K3BaTa4O12 (Im-3m); r2SCAN meta-GGA; bulk modulus B: 206 GPa
KO6SbTi2 (P-3, #147); r2SCAN meta-GGA; E_f: -2.7 eV per atom
CuPt3Y2 (R-3m, #166); r2SCAN meta-GGA; ρ_calc: 12.68 g/cc; formation energy ΔEcp relative to the most competing phases: 37 meV/atom; cohesion energy: 5.88 eV per atom; density of states at the Fermi level: 0.53 per eV per atom
Cd6TeO6F6 (R-3); r2SCAN meta-GGA; magnetic moment per atom: 0.0 μB/atom
CoHg2MoO6 (P-1, #2); r2SCAN+U; atomic volume: 16 Å3/atom
Cu3GeTa2NbO11 (C2221); r2SCAN+U; bulk modulus B: 202 GPa
MgMn3Ni2O8 (C222_1, #20), temperature: 300; Boltzmann equation in PET-OMat, on a structure that the potential relaxed and DFT didn't; relative coherence contribution to the lattice thermal conductivity at 300 K (BTE, machine-learned potential): 2.85 %; 4-phonon scattering normalised by total scattering for heat-transporting modes at 300 K (phonon Boltzmann equation, MLFF): 2.4 %; κ-weighted median phonon MFP (MLIP, BTE, 300 K): 112.1 nm; lattice thermal conductivity along the a axis at 300 K from the Boltzmann transport equation with a machine learning interatomic potential: 14.50 W/(m·K); MLIP-based phonon thermal conductivity in the b direction at 300 K from Boltzmann transport theory: 15.77 W/(m·K); κL along c at 300 K (MLIP-BTE): 17.28 W/(m·K)
CuLi2Si2 (I4_1/amd, #141), spin-orbit: if heavy; r2SCAN meta-GGA; α²F-weighted log-average phonon energy from r2SCAN, including any correction for SOC: 27.6 meV; electron–phonon coupling constant times mean square phonon energy (r2SCAN, including any spin–orbit correction): 334 meV²
Al3MgP5Si (C222, #21), (0 1 1) slab; r2SCAN+rVV10; ionization energy: 5.7 eV
K3O12RbTa4 (Im-3m, #229); r2SCAN meta-GGA; ρ_calc: 7.23 g/cc; formation energy ΔEcp relative to the most competing phases: 7 meV/atom; cohesion energy: 6.36 eV per atom
BeGa2S4 (I-4, #82); G₀W₀@r2SCAN, with spin-orbit coupling where it matters, averaged at 300 K, over all directions; ⟨mh*⟩ (G₀W₀): 0.89 m0
CaLi2Sn2Te4 (R-3m, #166); r2SCAN+rVV10; atomic volume: 29 Å3/atom
Cs2CdGeTe4 (Pca21); r2SCAN+rVV10; ρ_calc: 5.01 g/cc; formation energy ΔEcp relative to the most competing phases: 25 meV/atom; cohesion energy: 2.85 eV per atom
Ag11B4Li2Sc (P-3m1, #164); r2SCAN meta-GGA; atomic volume: 15 Å3/atom
LuCdF5 (P21/c); PBE0; atomic volume: 13 Å3/atom
AuBiTe3 (R3m, #160); r2SCAN+D4; E_f: -0.1 eV per atom
CHf2I2 (P-3m1, #164); r2SCAN, for the best-conducting or the mean polarisation (remark: above a zero of ε1 at 0.71 eV that is too damped to count); ħω_p of the lowest plasmon (most conductive polarisation or polarisation average): 19.36 eV
Bi2O6W (C2/c, #15); r2SCAN meta-GGA; E_f: -1.8 eV per atom; vs experimental value: Bi2O6W (Pca21): formation enthalpy -1441 kJ/mol (oxide-melt solution calorimetry)
AsSSbTe2 (R3m, #160), (11-20) slab; r2SCAN+rVV10; surface energy σ: 0.4 J/m²
AlB2-type TaB2 (P6/mmm); r2SCAN meta-GGA; E_f: -0.7 eV per atom; vs experimental value: formation enthalpy -209.3 kJ/mol (hexagonal)
PtSiTi (F-43m, #216), temperature: 300, bands: hse06, carriers: holes, doping: 19; perturbation theory (r2SCAN); electronic dielectric constant supplied to AMSET: 16.3
F4Ga2O (P2_1/c, #14); r2SCAN meta-GGA; atomic volume: 12 Å3/atom
GaSiPN4 (R-3); r2SCAN meta-GGA; E_f: -0.8 eV per atom
H2NNdO5 (P-1, #2); r2SCAN+rVV10; ρ_calc: 4.21 g/cc; formation energy ΔEcp relative to the most competing phases: 7 meV/atom